[WC] Fe2MgMnN (P4/mmm, no. 123), biaxially strained by +2% in the (001) plane: total magnetic moment per atom = 0.85 μB/atom
[MS2] NbPt3 (Pm-3m): computed E_g = 0.00 eV
[r²SCAN+D3(BJ)] CS2 (Cmce, no. 64), at 4 gigapascals: wavenumber of the lowest-lying optical phonon at the Brillouin zone centre (negative if imaginary) = 73.46 cm-1
[PBEsol+DMFT] Na3Se4V (Immm, no. 71): maximum PM-phase persistent d-shell moment = 0.097 μ_B, largest unscreened (instantaneous) d-shell local moment = 1.710 μ_B
[RS-DDH] C4H3Cl2NS (P21/c, no. 14), at 6 gigapascals: computed minimum direct band gap = 4.692 eV
[DFT-PBEsol] Ag2HfSO6 (Fm-3m), at 7.5 GPa: effective mass of electrons = 0.33 m_0
[r²SCAN+D3(BJ)] CdI4V (C2/m, no. 12): hole effective mass (harmonic mean over directions) = 2.289 m_0, highest spin moment of any atom = 2.655 μ_B
[rev-vdW-DF2] C10F8 (P21/c, no. 14), +2.4% strain along the [010] axis, no transverse cell relaxation (remark: doubtful): effective mass of electrons = 8.32 m_0
[PET-OMat-S (machine-learned potential)] NaRhS2 (R-3m, no. 166): C44 = 24.91 GPa, Poisson's ratio ν_H in the Hill approximation = 0.282, aggregate compressional wave velocity V_P = 5.031 km s⁻¹, transverse acoustic velocity v_T in polycrystalline form = 2.771 km s⁻¹, Debye temperature Θ_D from the average sound velocity = 350.8 K
[DFT-PBEsol] AgBr6K2Mn (C2/m, no. 12), ferromagnetic (010) planes stacked antiferromagnetically: computed E_g = 0.15 eV
[DFT-PBEsol] CdF6Pt (P-31c, no. 163): effective mass of electrons = 1.60 m_0
[mBEEF] F6LuW (Fm-3m, no. 225), lattice fixed to that of ScWF6: mean density of states in a window of roughly ±0.2 eV centred on E_F = 1.633 states/eV per atom
[DFT (r2SCAN)] Ag4Ba2PSn3 (P-4m2, no. 115): mean density of states in a window of roughly ±0.2 eV centred on E_F = 0.409 states/eV per atom
[MACE-MPA-0 (machine-learned potential)] PtZn7Cd (Fmm2) (remark: without LO-TO splitting): ω_max(Γ) = 162 cm-1
[OFR2] Pb2Ta (Fddd, no. 70), +2% axial strain in the [010] direction: computed E_g = 0.00 eV
[DFT-PBEsol] Cu3Ta (Fm-3m, no. 225): mean density of states in a window of roughly ±0.2 eV centred on E_F = 0.369 states/eV per atom, avg. Fermi velocity v_F = 4.548 10⁵ m/s
[rigid-ion Morse (force field)] rutile O2Sn (P42/mnm, no. 136): cell volume per atom = 12.0 Å³ per atom [experiment: volume 11.92 Å³/atom (diffraction)]
[PET-OMat-S (machine-learned potential)] TiRuFeAl (F-43m): cell volume per atom = 13.3 Å³ per atom
[PBEsol+SOC] InGaAsSb (P4/mmm): mean density of states in a window of roughly ±0.2 eV centred on E_F = 0.521 states/eV per atom, avg. Fermi velocity v_F = 8.306 10⁵ m/s
[DFT-PBEsol] AsBa2Cd2F2Sb (P4mm, no. 99): B_0 = 47 GPa
[DFT (r2SCAN)] D019 Ni3Sn, -1% axial strain in the [0001] direction (remark: doubtful: the average over energy may be far from the value at the Fermi level itself, and can even change the other way): mean density of states in a window of roughly ±0.2 eV centred on E_F = 0.567 states/eV per atom
[MACE-MPA-0 (machine-learned potential)] LiPd2Sb (Fm-3m, no. 225): cell volume per atom = 16.2 Å³ per atom
[HSE12s] Y5ScNi2Zn4 (C2/m), +3% biaxial strain in the (001) plane: mean density of states in a window of roughly ±0.4 eV centred on E_F = 0.559 states/eV per atom, strain energy per atom = 14.21 meV per atom, direction-averaged in-plane stress σ_ip (positive for tension) = 3.467 GPa
[revM06] chalcopyrite ZnGeP2 (I-42d): computed E_g = 3.28 eV [experiment: band gap 2.2 eV (chalcopyrite, 0 K, direct)]
[vdW-DF-C09] HgLi2S3SeSi (P1, no. 1) (remark: doubtful: it includes the strain energy of another functional's geometry): E_rel (reference: Cm ordering, 67% unlike pairs) = 4.366 meV per atom
[sX-LDA] CsNaTeSe (P3m1): effective mass of electrons = 0.35 m_0
[hybrid DFT (HSE06)] N4RuTi2Zr (P-6m2, no. 187), at 3 gigapascals: mean density of states in a window of roughly ±0.2 eV centred on E_F = 0.574 states/eV per atom
[hybrid DFT (HSE06)] Al6AsIn2N4Sb3 (Cm, no. 8) (remark: doubtful: it includes the strain energy of another functional's geometry): enthalpy of formation = -0.38 eV per atom
[rVV10] F2Xe (I4/mmm, no. 139): cell volume per atom = 20.6 Å³ per atom
[N12-SX] Mo4S2Se3Te3 (Pm, no. 6): computed E_g = 1.09 eV
[hybrid DFT (HSE06)] GeIn4O3 (I4/mmm, no. 139) (remark: doubtful: it includes the strain energy of another functional's geometry): enthalpy of formation = -0.53 eV per atom
[hybrid DFT (HSE06)] As2GeMg (P-4m2, no. 115) (remark: doubtful): computed E_g = 0.31 eV